Simulation summary

gallium phosphide (GaP) (No. 166) (-0.75% biaxial strain in the (0001) plane) was studied in GW (G0W0 from PBE), where its computed smallest valence-to-conduction band gap at the same k-point equals 1.877 eV. In the lab, unstrained GaP (zincblende, F-43m) shows a smallest direct gap of 2.78 eV (300 K).
AsN2Nb4Sb (No. 7) was studied in PET-OMat-S (machine-learned potential) (remark: without LO-TO splitting), where its highest-frequency Γ mode without LO–TO splitting equals 650 1/cm.
Within RPBE, Co4Fe2PbSi (No. 166) (-1% biaxial strain in the (0001) plane) is found to have a N(E) within ~0.2 eV of E_F of 0.629 states/eV per atom, a DOS spin polarization near E_F of -27.33 % and a largest atomic spin magnetic moment of 2.736 μ_B.
tetragonal zirconia (-0.5% uniaxial strain along [110]) was studied in PET-OMat-S (machine-learned potential), where its strain energy equals 0.365 meV/atom and its uniaxial stress σ (positive in tension) equals -1.983 GPa.
Within r²SCAN, Ag2CoO6Si2 (No. 43) is found to have a total magnetic moment per atom of 0.27 Bohr magnetons per atom.
Within r²SCAN+rVV10, MgZn7S6Se2 (P3m1) (+3% biaxial strain in the (0001) plane, other dimensions held) is found to have a hole effective mass (harmonic mean over directions) of 0.457 m_e.
AlInO3 (No. 221) (at 8 GPa) was studied in r²SCAN, where its V/N equals 9.5 Å^3/atom.
Within MACE-MPA-0 (machine-learned potential), Ag3Si2Y (No. 191) is found to have an elastic stiffness c44 of 33.40 GPa.
Within DFT-LDA, MgO6Sn5 (No. 99) is found to have a V/N of 16.8 Å^3/atom.
Within r²SCAN, B3C3Ce (No. 160) (remark: doubtful) is found to have a N(E) within ~0.2 eV of E_F of 0.268 states/eV per atom, a DOS spin polarization near E_F of 39.73 % and a largest atomic spin magnetic moment of 0.630 μ_B.
Within GGA-PBE, WC-type tantalum carbide is found to have a V/N of 11.5 Å^3/atom. In experiments on TaC (Fm-3m), the volume is 11.04 Å³/atom (diffraction).
LuMn2O4 (No. 88) was studied in PBE+U, where its largest atomic spin magnetic moment equals 3.500 μ_B.
Within GGA-PBEsol, Ge3Si5 (No. 215) (-1.5% uniaxial strain along [110]) is found to have a mass density of 3.556 g/cc, a mean NN distance of 2.370 angstrom, a min. Ge–1NN distance of 2.390 angstrom, a maximum first-shell bond length around germanium of 2.401 angstrom and an average lateral strain of 0.317 %.
C2N3Nb3Zr2 (No. 160) (+2% biaxial strain in the (11-20) plane, other dimensions held) was studied in r²SCAN, where its computed band gap equals 0.00 eV.
Within GGA-PBEsol, an ultrathin sheet of BiS3Sb (-0.75% uniaxial strain in its plane, at right angles to a shortest lattice vector) is found to have a mean NN distance of 2.719 angstrom, a height difference Δz between the highest and lowest atoms of 6.554 angstrom, a min. Bi–1NN distance of 2.706 angstrom, a maximum first-shell bond length around bismuth of 2.945 angstrom and a lateral strain ε_lat (in-plane) of 0.216 %.
Within GGA-PBEsol, AsNb2P (No. 44) is found to have a cell length a of 3.355 angstrom, a unit cell dimension b of 3.403 angstrom, a lattice parameter c of 11.45 angstrom, a mass density of 7.415 g/cc, a mean NN distance of 2.541 angstrom and a min. P–1NN distance of 2.515 angstrom.